{"formula": "LiCaAlF₆ (lithium calcium aluminum fluoride)", "sg": "No. 163", "xc": "r²SCAN+rVV10", "lattice parameter along the a axis [angstrom]": 4.965, "unit-cell parameter c [angstrom]": 9.611, "measured": "a = 5.008, c = 9.643 Å"}
{"formula": "CoNb2O6", "sg": "Pbcn", "xc": "PBE+D3", "remark": "D3 may have made this false", "lattice parameter along the a axis [angstrom]": 14.122, "unit cell dimension b [angstrom]": 5.739, "unit-cell parameter c [angstrom]": 5.036, "measured": "a = 14.134, b = 5.702, c = 5.038 Å (orthorhombic columbite, 2.5 K, Pbcn setting, diffraction, on the paper's own axes)"}
{"formula": "tugarinovite (molybdenum dioxide)", "xc": "optB86b-vdW", "lattice parameter along the a axis [angstrom]": 5.551, "unit cell dimension b [angstrom]": 4.882, "unit-cell parameter c [angstrom]": 5.642, "unit cell parameter beta [deg]": 120.12, "measured": "a = 5.618, b = 4.867, c = 5.637 Å (monoclinic, powder XRD, on the paper's own axes)"}
{"formula": "LiH", "sg": "Fm-3m", "xc": "DFT-PBEsol", "lattice parameter along the a axis [angstrom]": 3.981, "measured": "a = 4.083 Å (298 K, X-ray diffraction)"}
{"formula": "Na5Al3F14", "sg": "P4/mnc", "xc": "PBE+D3", "lattice parameter along the a axis [angstrom]": 7.042, "unit-cell parameter c [angstrom]": 10.451, "measured": "a = 7.02, c = 10.38 Å (K7_5)"}
{"formula": "α-quartz-type gallium arsenate", "xc": "r²SCAN+D4", "lattice parameter along the a axis [angstrom]": 4.947, "unit-cell parameter c [angstrom]": 11.394, "measured": "a = 4.986, c = 11.375 Å (173 K, diffraction)"}
{"formula": "CsMnBr₃ (cesium manganese bromide)", "sg": "No. 194", "xc": "rVV10", "lattice parameter along the a axis [angstrom]": 7.581, "unit-cell parameter c [angstrom]": 6.407, "measured": "a = 7.618, c = 6.519 Å (diffraction)"}
{"formula": "SiS2-type beryllium chloride", "xc": "HSE06+D3", "lattice parameter along the a axis [angstrom]": 5.161, "unit cell dimension b [angstrom]": 9.727, "unit-cell parameter c [angstrom]": 5.174, "measured": "a = 5.285, b = 9.807, c = 5.227 Å (diffraction, on the paper's own axes)"}
{"formula": "CsTbCdSe₃", "sg": "No. 63", "xc": "r²SCANh", "lattice parameter along the a axis [angstrom]": 4.283, "unit cell dimension b [angstrom]": 16.116, "unit-cell parameter c [angstrom]": 11.173, "measured": "a = 4.261, b = 15.832, c = 11.11 Å (153 K, diffraction, on the paper's own axes)"}
{"formula": "Tl₂Hg₃Te₄", "sg": "No. 15", "xc": "HSEsol", "lattice parameter along the a axis [angstrom]": 12.714, "unit cell dimension b [angstrom]": 7.351, "unit-cell parameter c [angstrom]": 13.800, "unit cell parameter beta [deg]": 117.51}
{"formula": "rock-salt cesium hydride", "sg": "No. 225", "xc": "B3LYP", "lattice parameter along the a axis [angstrom]": 6.520, "measured": "a = 6.38 Å (NaCl type (B1))"}
{"formula": "theta-Fe4Al13", "sg": "C2/m", "xc": "rVV10", "lattice parameter along the a axis [angstrom]": 15.463, "unit cell dimension b [angstrom]": 8.036, "unit-cell parameter c [angstrom]": 12.440, "unit cell parameter beta [deg]": 107.72, "measured": "a = 15.495, b = 8.084, c = 12.491 Å (monoclinic, powder XRD, on the paper's own axes)"}
{"formula": "α-PdSn₂", "xc": "revPBE", "lattice parameter along the a axis [angstrom]": 6.635, "unit-cell parameter c [angstrom]": 25.003, "measured": "a = 6.49, c = 24.39 Å (low-temperature, tI48)"}
{"formula": "covellite CuS", "sg": "P63/mmc", "xc": "revPBE+D3", "lattice parameter along the a axis [angstrom]": 3.732, "unit-cell parameter c [angstrom]": 16.081, "measured": "a = 3.792, c = 16.34 Å (covellite, 298 K, X-ray diffraction)"}
{"formula": "NaYTe₄O₁₀", "sg": "No. 133", "xc": "BEEF-vdW", "lattice parameter along the a axis [angstrom]": 9.110, "unit-cell parameter c [angstrom]": 13.747, "measured": "a = 8.934, c = 13.485 Å (298 K, diffraction)"}
{"formula": "TbB₄ (terbium tetraboride)", "sg": "No. 127", "xc": "r²SCANh", "lattice parameter along the a axis [angstrom]": 7.101, "unit-cell parameter c [angstrom]": 4.022, "measured": "a = 7.13 Å (tetragonal)"}